[BEEF-vdW] KAuSe2 (space group P4/mbm), -3% biaxial strain in the (100) plane, other dimensions held (remark: without LO-TO splitting): highest zone-center phonon frequency = 216 cm-1; vs measured: unstrained KAuSe2 (P4/mbm): highest zone-centre phonon = 231 cm⁻¹ (far-infrared absorption)
[PBEsol] Heusler AlPd2Zr (space group Fm-3m, no. 225), +2% biaxial strain in the (001) plane: volume = 16.4 Å³/atom
[r2SCAN] calcium scandium ruthenium oxide (Ca2ScRuO6) (space group Fm-3m, no. 225) (remark: not the ground state): lowest optical phonon at the zone centre (negative if imaginary) = -223.0 cm⁻¹
[r2SCAN+rVV10] PtSe2 (platinum diselenide) (space group R-3m, no. 166) (remark: without LO-TO splitting): highest zone-center phonon frequency = 230 cm-1
[PBEsol] AlGa3Se4Te2 (space group Cm): mean electron effective mass = 0.14 m_e
[PET-OMat-S+D3(BJ) (machine-learned potential)] GaTeH (space group P1): volume = 24.7 Å³/atom
[PBEsol] intermetallic InSnBi (space group F-43m, no. 216) (remark: without LO-TO splitting): highest zone-center phonon frequency = 101 cm-1
[PBEsol] emplectite BiCuS2: volume = 21.2 Å³/atom; vs measured: volume = 21.85 Å³/atom (diffraction)
[HSE06] YC (yttrium monocarbide) (space group Cmcm, no. 63): density of states within about 0.2 eV of the Fermi level = 0.330 states/eV per atom, mean Fermi velocity = 5.960 10⁵ m/s
[r2SCAN] intermetallic RhCu2Al4 (space group I4/mmm, no. 139): phonon-limited resistivity at 300 K = 12.2 μΩ cm
[LDA] iron gallium silicide (FeGa2Si) (space group P63/mmc, no. 194), -3.6% biaxial strain in the (0001) plane: density of states within about 0.2 eV of the Fermi level = 0.412 states/eV per atom, energy relative to the unstrained cell = 44.66 meV/atom, mean in-plane stress, positive in tension = -16.31 GPa
[SCAN] magnesium silver scandium telluride (MgAgScTe3) (space group Cm, no. 8) (remark: doubtful): mean electron effective mass = 1.39 m_e